Simulation summary

When Li2CaNb2O7 (space group I4/mmm) is calculated with DFT (r2SCAN), the volume is 12 Å³ per atom.
When C₆H₁₄P₄O₄Te₂ (space group P1̄) ((001)-plane biaxial strain: +2.4%, cell clamped out of plane) is calculated with r²SCAN+D3(BJ) (remark: doubtful), the hole mass (harmonic mean over directions) is 2.729 m_e.
We ran vdW-DF-cx on NbPt (space group Pnma) and found that its density of states within about 0.4 eV of the Fermi level is 0.733 states/eV per atom.
We ran EAM (force field) on TaMoCo4Al2 (space group P4/mmm) (-1.5% biaxial strain in the (001) plane) and found that its energy relative to the unstrained cell is 0.048 meV/atom and its mean in-plane stress, positive in tension is 0.146 GPa.
We ran DFT (r2SCAN) on Mn6Co7 (space group R-3m) (at 4 GPa) and found that its density of states within about 0.4 eV of the Fermi level is 0.771 states/eV per atom, its spin polarisation near the Fermi level is -9.47 % and its largest spin moment on one atom is 3.631 μB.
When Sc2TaCo2 (space group Cmmm) is calculated with MACE-MPA-0 (machine-learned potential), the lowest optical phonon at the zone centre (negative if imaginary) is 36.82 cm⁻¹.
We ran hybrid DFT (HSE06) on Si₃W₅ (space group I4/mcm) (at 12 GPa) and found that its volume is 14 Å³ per atom.
We ran PET-OMAD-S+D3(BJ) (machine-learned potential) on hexagonal delafossite CuO₂Y ((101̄0)-plane biaxial strain: +2.4%, cell clamped out of plane) and found that its energy relative to the unstrained cell is 17.16 meV/atom and its mean in-plane stress, positive in tension is 7.309 GPa.
We ran hybrid DFT (HSE06) on B1 SeZn (remark: doubtful: it includes the strain energy of another functional's geometry) and found that its formation energy is -0.5 eV per atom. In experiments on SeZn (F-43m), the formation enthalpy is -38 kcal/mol (298 K).
We ran DFT (r2SCAN) on MnNi₂Zr₂ (space group Immm) and found that its density is 7.271 g/cm³, its mean distance to the nearest neighbour is 2.521 Å, its lattice constant a is 4.043 Å, its lattice constant b is 5.175 Å, its lattice constant c is 7.745 Å and its mean distance from the Zr site to its 15 nearest neighbours is 3.031 Å.
We ran hybrid DFT (HSE06) on BeO (space group P42/mnm) (-1% uniaxial strain along [100]) and found that its volume is 7 Å³ per atom. As measured, unstrained BeO (P42/mnm) has a volume of 6.97 Å³/atom (diffraction).
We ran hybrid DFT (HSE06) on Cu₂O₃Zn (space group P3̄m1) and found that its theoretical band gap is 0.0 eV.
We ran PET-MAD-S 1.6 (machine-learned potential) on AlB₅N₆ (space group P3m1) ((101̄0)-plane biaxial strain: -3.6%, cell clamped out of plane) and found that its energy relative to the unstrained cell is 52.09 meV/atom and its mean in-plane stress, positive in tension is -37.85 GPa.
We ran hybrid DFT (HSE06) on Ag₂AlS₄Tl (space group I4̄) and found that its theoretical band gap is 1.6 eV.
We ran mBJ on Ag₂CaSnTe₄ (space group I4̄2m) and found that its electron effective mass is 0.35 electron masses.
When AsCl5 (space group P63/mmc) (on the lattice of SbCl5) is calculated with HSE06+D3, the electron effective mass is 0.71 electron masses.
We ran PET-OMat-S (machine-learned potential) on Ga₂Hf₂Nb (space group P4/mbm) and found that its bulk modulus is 131 GPa.
When BaSe₂Te (space group P4mm) is calculated with PET-OMat-S (machine-learned potential), the elastic constant C44 is 7.70 GPa, the Poisson's ratio (Hill average) is 0.339, the longitudinal speed of sound in a polycrystal is 3.174 km/s, the transverse speed of sound in a polycrystal is 1.566 km/s and the elastic Debye temperature is 163.9 K.
When Rb2CaCl2Br2 (space group I4/mmm) is calculated with DFT-PBEsol, the density is 3.053 g/cm³, the mean distance to the nearest neighbour is 2.908 Å, the lattice constant a is 5.289 Å, the lattice constant c is 17.18 Å and the mean distance from the Ca site to its 6 nearest neighbours is 2.712 Å.
We ran DFT-PBEsol on MgPb₄SeTe₄ (space group I4/mmm) and found that its elastic constant C33 is 120.6 GPa, its elastic constant C44 is 13.95 GPa, its median energy of the optical transitions is 2.095 eV, its Poisson's ratio (Hill average) is 0.255, its longitudinal speed of sound in a polycrystal is 3.211 km/s and its transverse speed of sound in a polycrystal is 1.840 km/s.
When Ca₂Fe₂Ge₂N (space group C2/m) is calculated with MACE-MPA-0 (machine-learned potential), the lowest optical phonon at the zone centre (negative if imaginary) is 102.0 cm⁻¹.
We ran HSE06+D3(BJ) on C₈H₁₂N₄ (space group P1̄) (at 0.5 GPa) (remark: without LO-TO splitting) and found that its highest zone-center phonon is 3186 cm⁻¹.
We ran r²SCAN+rVV10 on PSiTe₂Ti₂ (space group P4̄m2) and found that its formation energy is -0.8 eV per atom.
We ran DFT-PBEsol on YLu2Sc3Pd6 (space group Immm) (-1% uniaxial strain along [001]) and found that its volume is 19 Å³ per atom.